{"compound": "NiGeO3", "space_group": "R-3", "method": "HSEsol", "net magnetization [μB per atom]": 0.40}
{"compound": "SrBiSe3", "space_group": "C2/m, #12", "method": "PET-OMat-S (machine-learned potential)", "atomic volume [Å3/atom]": 34.9}
{"compound": "Sc3Ru2Au", "space_group": "P4/mmm, #123", "method": "SevenNet-0 (machine-learned potential)", "atomic volume [Å3/atom]": 17.7}
{"compound": "AuCuIn2Te4", "space_group": "I-42m, #121", "method": "r²SCAN", "lowest optical-branch frequency at the BZ center (negative for an imaginary mode) [1/cm]": 25.56}
{"compound": "β-GaN", "system": "under biaxial strain of -1% in the (110) plane", "measured": "unstrained GaN (P63mc): volume = 11.52 Å³/atom (diffraction)", "method": "GGA-PBEsol", "atomic volume [Å3/atom]": 11.2}
{"compound": "Lu3Y2GaN6", "space_group": "P-6m2", "method": "MACE-MPA-0 (machine-learned potential)", "formation energy per atom [eV atom⁻¹]": -1.42}
{"compound": "MgZrTiO5", "space_group": "Cmc2_1, #36", "method": "GGA-PBEsol", "atomic volume [Å3/atom]": 12.3}
{"compound": "ZrVSe3Te", "space_group": "P3m1, #156", "method": "HSE", "calculated Eg [eV]": 0.00}
{"compound": "HfZr2TiO8", "space_group": "Pm, #6", "system": "+3% (001) biaxial strain, out-of-plane dimension fixed", "method": "HSE", "calculated Eg^dir [eV]": 4.995}
{"compound": "Ba3SiO", "space_group": "Imma, #74", "system": "at a pressure of 4.5 GPa", "method": "r²SCAN", "lowest optical-branch frequency at the BZ center (negative for an imaginary mode) [1/cm]": 10.14}
{"compound": "CsKLuInCl6", "space_group": "R3, #146", "method": "PET-MAD-S 1.6 (machine-learned potential)", "shear modulus (VRH average) [GPa]": 5.51, "Young's modulus E in the Hill approximation [GPa]": 14.80, "single-crystal elastic constant C11 [GPa]": 27.80, "single-crystal elastic constant C12 [GPa]": 14.46, "single-crystal elastic constant C13 [GPa]": 10.89, "single-crystal elastic constant C33 [GPa]": 18.45}
{"compound": "NaSeO4", "space_group": "P-1, #2", "method": "r²SCAN", "bulk modulus B0 [GPa]": 32}